Simulation summary

When DyNi12B6 in R-3m is calculated with DFT-PBE, the cell length a is 9.471 angstrom and the c lattice constant is 7.361 angstrom.

When Cu1 La1 O1 Se1 in P4/nmm (-2% strain applied along the [100] axis) is calculated with DFT-PBEsol, the cell volume per atom is 17 Å³/atom. Experimentally, unstrained Cu1 La1 O1 Se1 (P4/nmm) has a volume of 18.19 Å³/atom (diffraction).

We ran DFT-PBE on Mo5 Ta1 in Cmmm (biaxially strained by +2% in the (001) plane) and found that its maximum first-shell bond length around molybdenum is 3.277 angstrom and its perpendicular strain ε⊥ along the (001) normal is -1.297 %.

When Mo1 Se5 Te3 W3 in P3m1 (applied [11-20]–[0001] shear of +4.5%) is calculated with GLLB-SC, the average electron effective mass is 0.47 m0.